Simulation summary

LaScGe₂O₇ [P2₁/c] was studied in r2SCAN, where its G-modulus equals 49 GPa and its tensile modulus equals 128 GPa. Within r2SCAN, InMoO₄ [Cmmm] is found to have a formation energy of -1.95 eV/atom. rutile tin dioxide [P4₂/mnm] was studied in Boltzmann equation in r²SCAN, where its off-diagonal share of the lattice thermal conductivity at 300 K from r2SCAN Boltzmann transport equals 0.00 %, its ratio of maximum to minimum directional lattice thermal conductivity at 300 K from the Boltzmann transport equation with the r2SCAN functional equals 1.52, its smallest eigenvalue of the κ_L tensor at 300 K (r2SCAN-BTE) equals 39.25 W/m-K, its mode-averaged phonon linewidth normalized by frequency at 300 K with the r2SCAN meta-GGA equals 0.7 % and its avg. lattice thermal conductivity (LTC) at 300 K with the r2SCAN meta-GGA equals 46.11 W/m-K. In experiments on it, the thermal conductivity is 30.4 W/(m K) (328 K). Within PBE0, Hf3SnO8 [P1] is found to have a formation energy of -3.13 eV/atom. Within r²SCANh, Mg4TiN4 [P-1] is found to have a clamped-ion dielectric permittivity ε(∞) of 5.12, a lowest zone-center optical phonon frequency of 169 cm-1 and a highest zone-centre vibrational frequency including the LO shift of 840 cm-1. A (101̄0) slab of Hf₅Sn₃ [P6₃/mcm] was studied in r²SCAN+rVV10, where its WF equals 4.43 eV. beta-PtAl was studied in r2SCAN, where its calculated VBM–CBM gap equals 0.00 eV. When PtAl (P213) is measured, the band gap is 0 eV (a metal, no gap). Fe₅Ir [Cmmm] was studied in r2SCAN, where its largest site-resolved magnetic moment equals 2.92 μ_B, its J_s equals 2.30 T, its absolute value of the spin polarization at E_F equals 43 % and its energy gain of the FM state over the most stable alternative spin configuration equals 152 meV per magnetic atom. PrMo₂Si₂C [P4/mmm] was studied in isotropic Eliashberg theory in PBEsol, where its isotropic Migdal–Eliashberg critical temperature equals 4.9 K. Sr₅Mo₂N₇ [P1̄] was studied in HSE06, where its atomic volume equals 17.8 Å³ per atom. In the lab, it shows a volume of 17.53 Å³/atom (diffraction). chromium antimony trisulfide (CrSbS₃) [Pnma] was studied in r²SCAN+rVV10, where its largest site-resolved magnetic moment equals 2.75 μ_B, its J_s equals 0.34 T and its energy gain of the FM state over the most stable alternative spin configuration equals 1 meV per magnetic atom. Experimentally, it has an ordered moment of 2.37 μB (for Cr, neutron powder diffraction). defect chalcopyrite cadmium indium selenide was studied in derived from AMSET without the carriers' screening of phonons (r²SCAN's bands fitted to HSE06's, with spin-orbit coupling), and from the phonons' Boltzmann equation (r²SCAN+rVV10), where its figure of merit zT at 900 K and optimal electron doping, with κ_l scaled from its 300 K value equals 0.337. trigonal potassium hexafluorogermanate was studied in r2SCAN, where its effective mass of electrons equals 0.64 m_e. Hf₄CuSi₃ [Pmm2] was studied in r2SCAN, where its intraband plasma energy at the r2SCAN level equals 3.72 eV, its r2SCAN square-wire resistivity ρ (w = 8 nm, T = 300 K) equals 32.7 μΩ cm, its r2SCAN electron-phonon resistivity at 77 K in the Ziman approximation equals 4.87 μΩ cm, its τ_Drude (300 K, r2SCAN) equals 11.6 fs, its phonon-limited temperature coefficient of resistivity α (r2SCAN, 300 K) equals 0.369 % per K and its maximum-to-minimum directional resistivity ratio equals 2.85. Within r²SCAN, of the electrons alone, at long wavelengths, CsSb₂S₄ [P1̄] is found to have a birefringence of 0.506 and a refractive index n of 2.633. Fe₆Ga₂Al [C2/m] was studied in r²SCAN+DMFT at 600 K with a fixed double counting, where its DMFT luminous transmittance of a 10 nm thick metallic film equals 25 %, its E_g from paramagnetic DMFT optics equals 0.0 eV, its ratio of DMFT to DFT optical spectral weight up to 0.5 eV equals 82 %, its α(5000 nm) from DMFT equals 26.6 per μm, its DMFT-calculated reflectivity R at λ = 5000 nm equals 83 % and its flat-surface solar absorptivity calculated by DMFT equals 41.3 %. RaP₈ [P1̄] was studied in G0W0@r²SCAN, where its electron energy at the onset of rapid impact ionization from G0W0 equals 4.34 eV, its calculated G₀W₀ QP energy gap taken as input to the ionization rates equals 1.63 eV, its onset energy of fast impact ionization for holes (G0W0) equals 4.2 eV and its one-shot GW lifetime of electrons 15 eV above the bottom of the conduction band equals 0.47 fs. Ruddlesden-Popper barium orthostannate [I4/mmm] was studied in r2SCAN, where its bulk modulus B_0 equals 109 GPa. Within r²SCAN+rVV10, zirconium trisulfide (ZrS₃) [P2₁/m] is found to have a density ρ of 3.72 g/cm³, a formation energy ΔE_cp relative to the most competing phases of -93 meV/atom and a cohesive energy of 5.22 eV/atom. When it is measured, the density is 3.66 g/cm³ (monoclinic, 298 K). Within HSE06, AlSiO₃ [P3̄1m] is found to have a calculated VBM–CBM gap of 5.14 eV. Within r²SCAN+rVV10, harmonic, zinc-blende AlAs [F-43m] (element: Al) is found to have a r2SCAN rms vibrational amplitude of Al per Cartesian direction at 298 K of 0.09 Å. Within r2SCAN, the (100) surface of Zr3GaC4 [Pm-3m] is found to have a surface energy of 1.38 J/m^2. Within r2SCAN, a (101̄1) slab of Ca₉Bi₃N₂ [P3̄m1] is found to have a surface energy of 0.52 J/m^2. Sr₃CaO₄ [Pm3̄m] was studied in r²SCANh, of the electrons alone, at long wavelengths, where its birefringence equals 0.000 and its refractive index n equals 1.842.